Rb4KH5 (space group R-3m); BLYP; calculated bandgap energy: 3.12 eV
MoNi (space group P4/mmm, no. 123); DFT (PBEsol) (remark: without LO-TO splitting); highest phonon wavenumber at q = 0 (without LO–TO splitting): 245 cm^-1
AuNi2Zn (space group I-4m2, no. 119); PET-OMat-S (machine-learned potential) (remark: without LO-TO splitting); highest phonon wavenumber at q = 0 (without LO–TO splitting): 221 cm^-1
HgRhF6 (space group R-3); mBEEF; electronic density of states near the Fermi level (within about 0.2 eV): 0.751 states/eV per atom; spin polarisation in the vicinity of the Fermi level: -99.69 %; largest local magnetic moment (spin contribution): 0.645 μ_B
Ba2Mg2Te3Se (space group Pm, no. 6); DFT-LDA; reciprocal of the direction-averaged inverse hole effective mass: 0.255 m_0; mixing enthalpy with respect to R3m BaMgTe2 and R3m BaMgSe2: 7.298 meV per atom
Nb3C (space group Immm, no. 71); r2SCAN+rVV10; formation enthalpy: -0.30 eV atom⁻¹
Hg2Zn4S5Se (space group R3m, no. 160); HSE06 hybrid DFT; calculated bandgap energy: 1.54 eV
Y2PdAg (space group Fm-3m); MACE-MPA-0 (machine-learned potential); Voigt–Reuss–Hill shear modulus: 28.60 GPa; E_VRH: 75.69 GPa; stiffness matrix element C11: 110.2 GPa; stiffness matrix element C12: 51.87 GPa; stiffness matrix element C44: 28.25 GPa; Poisson's ratio (Hill): 0.323
Mg2Rh (space group P-3m1, no. 164); PET-OMat-S (machine-learned potential); formation enthalpy: -0.35 eV atom⁻¹
RhSc3S6 (space group R-3); DFT (PBEsol); bulk modulus B_0: 74 GPa
Zr3Sn (space group P63/mmc, no. 194); DFT-LDA; electronic density of states near the Fermi level (within about 0.2 eV): 0.809 states/eV per atom
MnNiGa (space group P63/mmc, no. 194); DFT (PBEsol); calculated bandgap energy: 0.00 eV
TiCuAl4 (space group P3m1, no. 156); PET-OMAD-S (machine-learned potential); bulk modulus B_0: 89 GPa
HfTiSe2Te2 (space group P2/m, no. 10); r2SCAN+D3(BJ); bulk modulus B_0: 30 GPa
InGa4AlP6 (space group P3m1); B3LYP; calculated minimum vertical band gap: 2.252 eV
GeSi4C (space group Cm, no. 8); DFT (PBEsol); transverse elastic wave velocity in the polycrystal: 4.706 km s⁻¹; elastic-constant Debye temperature T_D: 608.2 K
NbRuZn (space group P63/mmc); HISS+SOC; electronic density of states near the Fermi level (within about 0.2 eV): 0.547 states/eV per atom
Mg2KGaS4 (space group I-42m), on the lattice of Mg2AgGaS4; PBE0; calculated minimum vertical band gap: 5.006 eV
NbFe4Au (space group F-43m, no. 216); DFT (PBEsol); electronic density of states near the Fermi level (within about 0.2 eV): 0.556 states/eV per atom; spin polarisation in the vicinity of the Fermi level: -2.65 %; Voigt–Reuss–Hill shear modulus: 116.4 GPa; E_VRH: 299.2 GPa; stiffness matrix element C11: 370.2 GPa; stiffness matrix element C12: 162.7 GPa
WSe3 (tungsten triselenide) (space group P21/c, no. 14); vdW-DF2; calculated bandgap energy: 0.00 eV
Ag2ZnPbTe4 (space group I-42m), at 4 GPa; TM; electronic density of states near the Fermi level (within about 0.2 eV): 0.270 states/eV per atom
CaMgIn (space group P4/nmm, no. 129), P = 2 GPa; r2SCAN meta-GGA; lowest zone-centre optic mode frequency (negative when imaginary): 76.55 cm^-1
Ti2MoAu (space group Fm-3m, no. 225); DFT-LDA; formation enthalpy: -0.34 eV atom⁻¹
Ga2TeSe (space group P4mm); HSE06 hybrid DFT; volume: 23.9 Å³ per atom
CuSn2 (space group I4/mcm, no. 140); r2SCAN meta-GGA; lowest zone-centre optic mode frequency (negative when imaginary): 64.38 cm^-1
SrAcAlO4 (space group I4mm); r2SCAN meta-GGA; formation enthalpy: -3.41 eV atom⁻¹
Zr2N2S (space group P-3m1, no. 164), -2.4% uniaxial deformation along [0001], cell otherwise fixed; M06-2X; calculated bandgap energy: 4.03 eV; vs lab value: Zr2N2S (P63/mmc): optical gap = 2.9 eV (film, nanostructure, 99 nm, ellipsometry)
BaAs2B2O7 (space group R32, no. 155); mTASK; reciprocal of the direction-averaged inverse hole effective mass: 1.379 m_0
PtAuAgZn (space group P4mm, no. 99); r2SCAN meta-GGA; cell parameter a: 2.886 Å; lattice constant c: 7.588 Å; ρ: 14.85 g/cm3; avg. NN distance r_NN: 2.704 Å
MgZnO2 (space group P-4m2, no. 115), -2% uniaxial strain parallel to [001]; B3LYP; calculated bandgap energy: 4.13 eV; vs lab value: Mg0.5Zn0.5O (alloy): band gap = 4.5 eV (film)
AgRh4Ti5 (space group P4/mmm, no. 123); PET-OMat-S (machine-learned potential); Voigt–Reuss–Hill shear modulus: 49.04 GPa; E_VRH: 133.1 GPa; stiffness matrix element C11: 230.6 GPa; stiffness matrix element C12: 106.4 GPa; stiffness matrix element C13: 132.2 GPa; stiffness matrix element C33: 199.0 GPa
Sc2InYN4 (space group P4mm, no. 99); HSE06 hybrid DFT; volume: 12.5 Å³ per atom